First-principles data

V₅S₄ in I4/m by r2SCAN => mean atomic volume 14.0 Å^3/atom [measured: volume 14.47 Å³/atom (diffraction)]